First-principles data

PBE+D3(BJ) run on PdPtAsI (space group R3m), free-standing 2D crystal, 1 layer finished: cleaving energy = 0.78 J m⁻²
r²SCAN+D3(BJ) run on InGaO2, sheet finished: calculated largest energy gap near the Fermi level = 1.167 eV, calculated E_gap (HOMO-LUMO) = 1.167 eV
GGA-PBEsol run on calcium cadmium fluoride CaCdF4 (space group C2/m), (100) surface, 18.7 Å film finished: conduction band minimum below the vacuum level = 3.77 eV
LDA run on Ba4Si7Ge (space group C2) (remark: doubtful: it includes the strain energy of another functional's geometry) finished: enthalpy of mixing ΔH_mix from the I41/amd end members BaGe2 and BaSi2 = 1.456 meV atom⁻¹
MS2 run on Na3PSe4 (space group P-421c), (100) surface, 11.1 Å film (remark: doubtful: it includes the strain energy of another functional's geometry) finished: surface energy γ = 0.27 J m⁻²
rSCAN run on niobium oxide Nb2O5 (space group Pmmn), (010) surface, 19.3 Å film finished: conduction band minimum below the vacuum level = 4.58 eV; vs lab value: Nb2O5 (phase not stated): electron affinity = 4.33 eV
SevenNet-0 (machine-learned potential) run on NaYSeS (space group Cm) finished: cell volume per atom = 24.6 Å³ per atom
GGA-PBEsol run on K2NiF4-type Ba2PbO4, (001) surface, 20.1 Å film finished: conduction band minimum below the vacuum level = 2.85 eV
r²SCANh run on strontium titanium oxide SrTiO3 (space group Amm2) finished: calculated largest energy gap near the Fermi level = 3.230 eV, calculated E_gap (HOMO-LUMO) = 3.230 eV; vs lab value: SrTiO3 (perovskite): band gap = 3.2 eV (approximate value)
WC run on tetragonal double perovskite Sr2GaSbO6, (100) surface, 5.5 Å film finished: conduction band minimum below the vacuum level = 2.99 eV
GGA-PBEsol run on Sn2Si5C (space group P-42m) finished: ρ_calc = 4.043 g cm⁻³, average nearest-neighbour interatomic distance = 2.184 Å, a-axis lattice constant = 5.344 Å, unit-cell parameter c = 5.607 Å, average distance d_avg from Sn to the 4 nearest atoms = 2.554 Å, average distance d_avg from C to the 4 nearest atoms = 1.998 Å
GGA-PBE run on Ru3Rh (space group Cmcm), (001) surface, 4.3 Å film finished: density of states N(E) averaged over approximately EF ± 0.2 eV = 1.502 states/eV per atom
r²SCAN run on Si7C (space group P-43m), neutral V_C, 32-atom cell finished: density of states N(E) averaged over approximately EF ± 0.4 eV = 0.231 states/eV per atom
GGA-PBEsol run on In2Ga2AlP5 (space group R3m) finished: directionally averaged hole effective mass (harmonic mean) = 0.214 m0
GGA-PBE run on Hf-Zr compound HfZr (space group P-6m2), (11-20) surface, 12.9 Å film (remark: doubtful) finished: density of states N(E) averaged over approximately EF ± 0.2 eV = 0.913 states/eV per atom
PET-OMat-S (machine-learned potential) run on Zr2Sn2S4TeSe3, free-standing 2D crystal finished: mixing energy relative to isostructural ZrSnS2Se2 and ZrSnS2Te2 sheets = 1.425 meV atom⁻¹
GGA-PBE run on CoAuAs2S2 (space group P21) finished: min. internuclear distance = 2.298 Å
GGA-PBEsol run on cadmium mercury selenide CdHg2Se3 (space group P3m1) finished: a-axis lattice constant = 4.336 Å, unit-cell parameter c = 10.60 Å, ρ_calc = 7.221 g cm⁻³, average nearest-neighbour interatomic distance = 2.651 Å, min. internuclear distance = 2.644 Å
r²SCAN run on PbCdSSe (space group P63mc), (10-10) surface, 10.7 Å film finished: average nearest-neighbour interatomic distance = 2.657 Å, extent of the slab's atomic coordinates along the surface normal = 11.81 Å, min. internuclear distance = 2.518 Å
GGA-PBEsol run on Rb6ClBr5 (space group C2/m) finished: cell volume per atom = 33.1 Å³ per atom
LDA run on Al2SeS (space group R3m), free-standing 2D crystal, 2 layers (remark: doubtful) finished: ionization potential (IP) = 5.99 eV
r²SCAN+D3(BJ) run on bismuth telluride Bi2Te3 (space group R-3m), free-standing 2D crystal, 2 layers finished: calculated band-gap energy = 0.76 eV; vs lab value: Bi2Te3 (rhombohedral tetradymite, R-3m): band gap = 0.14 eV (film, 10 layers, 300 K, ARPES)
WC run on ZrCo6Si6 (space group P6/mmm) (remark: doubtful: the average over energy may be far from the value at the Fermi level itself, and can even change the other way) finished: density of states N(E) averaged over approximately EF ± 0.4 eV = 0.638 states/eV per atom
GGA-PBEsol run on Na2HF (space group P4/mmm) finished: Debye temperature from elastic constants = 486.7 K
GGA-PBE run on Sb4S3Te3, neutral V_Te (site 2 of 3) in a sheet, 20-atom cell (remark: doubtful) finished: ionization potential (IP) = 4.62 eV
r²SCAN run on Al3NPSb (space group Cm), (010) surface, 7.3 Å film finished: surface energy γ = 0.56 J m⁻²
GGA-PBE run on Mg-Ti-Cu compound MgTiCu2 (space group P4/mmm), (110) surface, 8.8 Å film finished: density of states N(E) averaged over approximately EF ± 0.2 eV = 0.836 states/eV per atom, maximum local spin moment = 0.283 μ_B
GGA-PBEsol run on rock-salt HfN (space group Fm-3m), (001) surface, 6.8 Å film (remark: doubtful: it includes the strain energy of another functional's geometry) finished: surface energy γ = 1.77 J m⁻²
SevenNet-0 (machine-learned potential) run on Hf2Ti2NbC3N2 (space group Imm2) finished: polycrystalline shear modulus in the Voigt-Reuss-Hill approximation = 139.7 GPa, Hill-averaged Young's modulus = 358.6 GPa, highest zone-center phonon frequency of the computed cell = 617.2 cm⁻¹, enthalpy of mixing ΔH_mix from the Imm2 end members Hf2Ti2NbN5 and Hf2Ti2NbC5 = -64.08 meV atom⁻¹, polycrystalline Poisson's ratio ν (Hill average) = 0.283, longitudinal sound velocity vl (polycrystalline) = 7.145 km/s
HSE06@PBE run on rutile-type SiO2, (001) surface, 8.0 Å film finished: ionization potential (IP) = 8.20 eV; vs lab value: SiO2 (amorphous): ionisation energy = 9.4 eV
HSE run on Cs2Cd2I5Br (space group I4/mmm) (remark: doubtful: it includes the strain energy of another functional's geometry) finished: enthalpy of mixing ΔH_mix from the Pm-3m end members CsCdBr3 and CsCdI3 = 5.507 meV atom⁻¹
r²SCAN run on wurtzite InN, (11-20) surface, 9.0 Å film finished: conduction band minimum below the vacuum level = 4.95 eV; vs lab value: InN (P63mc): electron affinity = 5.8 eV